Simulation summary

According to DFT-LDA, MnPtAg (space group I4mm) has a ΔE$_{f}$ of 0.14 eV per atom.
According to GGA-PBEsol, ordered Ga$_{0.4}$Sc$_{0.4}$Al$_{0.2}$N (space group R3m) has a mean atomic volume of 9.9 Å^3/atom.
At the mTASK level, BaMg$_{2}$O$_{3}$ (space group Immm) ((010) biaxial strain, ε = -0.75%) shows a theoretical direct gap E$_{g}$,dir of 5.409 eV.
At the GGA-PBEsol level, ordered Cd$_{0.5}$Mg$_{0.5}$S$_{0.5}$Se$_{0.5}$ (space group Cm) shows a softest optical mode frequency at q = 0 (negative if unstable) of 36.79 1/cm.
At the r²SCAN level, ordered HgS$_{0.75}$Te$_{0.25}$ (space group P$\bar{4}$m2) shows a mean atomic volume of 28.2 Å^3/atom.
At the PET-MAD-S 1.6 (machine-learned potential) level, TiNb3Pd8 (space group Immm) (remark: doubtful: the cell and its end members may not have kept one structure) shows a NbPd$_{2}$–TiPd$_{2}$ mixing energy (I4/mmm endmembers as reference) of 5.679 meV/atom.
At the r²SCAN level, TiMnPt$_{2}$ (space group I4/mmm) shows a mean atomic volume of 15.0 Å^3/atom.
According to GGA-PBEsol, V$_{4}$N$_{2}$PAs (space group P$\bar{6}$m2) has a softest optical mode frequency at q = 0 (negative if unstable) of 121.5 1/cm, a basal-plane ρ$_{e}$-ph at 300 K of 34.68 μΩ·cm, a ρ$_{ph}$(300 K) along c of 43.86 μΩ·cm, an electron-phonon coupling strength λ of 0.658 and a conduction-electron mean free path at 300 K of 2.988 nm.
Experiment gives RbYS2 (R-3m) a band gap of 4.04 eV (doped, band edge in photoluminescence excitation). At the GGA-PBEsol level, RbYS$_{2}$ (space group P6$_{3}$/mmc) shows a theoretical energy gap of 2.21 eV.
According to r²SCAN, Mg$_{2}$SnPbS$_{2}$Se$_{2}$ (space group Cm) (uniaxial strain ∥ [001]: +2%, transverse dimensions constant) has a strain energy of 2.117 meV/atom and a uniaxial stress (tension positive) of 1.442 GPa.
According to GGA-PBEsol, YSc$_{2}$InN$_{4}$ (space group Pmmm) has a m$_{e}$* of 0.27 m_0.
According to GGA-PBEsol, Zr$_{2}$MoIn (space group P4/mmm) has a ΔE$_{f}$ of -0.26 eV per atom.
According to r²SCAN, BaIn3Sb (space group I4mm) has a mean atomic volume of 32.1 Å^3/atom.
According to DFT-LDA, Li$_{2}$Cu$_{3}$Ni$_{3}$ (space group Fmmm) has a mean atomic volume of 10.5 Å^3/atom.
According to r2SCAN-L, CaAg$_{2}$In (space group Fm$\bar{3}$m) has a near-Fermi-level density of states (DOS, window half-width ≈ 0.2 eV) of 0.439 states/eV per atom and a Fermi velocity averaged over the Fermi surface of 8.009 10⁵ m/s.
According to DFT-LDA, ordered In$_{0.25}$Al$_{0.75}$P$_{0.75}$Sb$_{0.25}$ (space group Pmm2) ((001) biaxial strain, ε = -1.5%) has a strain energy of 3.553 meV/atom and a mean in-plane stress σ$_{∥}$ (positive = tensile) of -1.678 GPa.
At the DFT-LDA level, Hf$_{2}$TiS$_{2}$Se$_{4}$ (space group P3m1) shows a near-Fermi-level density of states (DOS, window half-width ≈ 0.2 eV) of 0.153 states/eV per atom.
At the PBEsol+DMFT level, ruthenium(IV) oxide (space group P4$_{2}$/mnm) shows a maximum dynamically screened moment of a d shell in the paramagnetic state of 0.671 μ_B, a largest unscreened (instantaneous) d-shell local moment of 1.669 μ_B and a quasiparticle mass enhancement of 1.702.
According to GGA-PBEsol, CaGa$_{4}$P$_{4}$S (space group R3m) (remark: doubtful) has an orientationally averaged electronic relative permittivity ε$_{r}$,∞ of 9.538 and a static refractive index n(0) averaged over directions of 3.088.
In the lab, Rh2Sb (Pnma) shows a volume of 15.89 Å³/atom (diffraction). At the GGA-PBEsol level, Rh$_{2}$Sb (space group Fm$\bar{3}$m) shows a mean atomic volume of 17.7 Å^3/atom.
According to rVV10, ZrMoSe$_{3}$Te (space group P3m1) has a softest optical mode frequency at q = 0 (negative if unstable) of 19.64 1/cm.
According to r²SCAN, Cr$_{5}$Ta (space group P6/mmm) has a near-Fermi-level density of states (DOS, window half-width ≈ 0.2 eV) of 0.795 states/eV per atom, a Voigt–Reuss–Hill shear modulus of 57.37 GPa, a modulus of elasticity (Hill average) of 159.6 GPa, a Poisson's ratio (Voigt–Reuss–Hill average) of 0.391, a longitudinal sound velocity v$_{l}$ (polycrystalline) of 5.849 km/s and a polycrystalline transverse sound velocity of 2.478 km/s.
At the r²SCAN level, BaCuAgO2 (space group C2/c) shows a mean atomic volume of 17.5 Å^3/atom.
At the r²SCAN level, Zr2GeSiO8 (space group C2/m) shows an average of the 6 shortest interatomic distances from the Zr site of 2.079 Å.
At the GGA-PBEsol level, CsTl2BiF6 (space group R3) (remark: without LO-TO splitting) shows an ω$_{max}$(Γ) of 420 1/cm.
At the r²SCAN level, MnCoF$_{6}$ (space group R$\bar{3}$) (remark: not the ground state) shows a m$_{e}$* of 3.52 m_0.
At the MACE-MPA-0+D3(BJ) (machine-learned potential) level, indium disilicate (space group P2$_{1}$/c) shows a ΔE$_{f}$ of -2.47 eV per atom.
According to GGA-PBEsol, Ba$_{2}$Zn$_{2}$AsSbF$_{2}$ (space group P4mm) (uniaxial strain ∥ [100]: -1.5%, transverse dimensions constant) has a strain energy of 1.311 meV/atom and a uniaxial stress (tension positive) of -1.443 GPa.
At the r²SCAN level, LiHfPtAl (space group F$\bar{4}$3m) shows a mean atomic volume of 15.5 Å^3/atom.
When GaSe (phase not stated) is measured, the thermal conductivity is 9 W/(m K) (in the basal plane). At the GGA-PBEsol level, GaSe (space group Pnnm) shows a softest optical mode frequency at q = 0 (negative if unstable) of 49.06 1/cm, a κ$_{l}$,avg (300 K) of 6.021 W/mK and a directionally averaged lattice thermal conductivity at 300 K without isotope scattering of 6.124 W/mK.
At the r2SCAN+D4 level, SbAsP$_{6}$ (space group R3) (remark: doubtful) shows an orientationally averaged electronic relative permittivity ε$_{r}$,∞ of 17.62 and a static refractive index n(0) averaged over directions of 4.198.
Measurements on unstrained Ir (fcc, Fm-3m) find a band gap of 0 eV (a metal, no gap). At the HSE level, hcp iridium ((11$\bar{2}$0) biaxial strain, ε = +1.2%) shows a theoretical energy gap of 0.00 eV.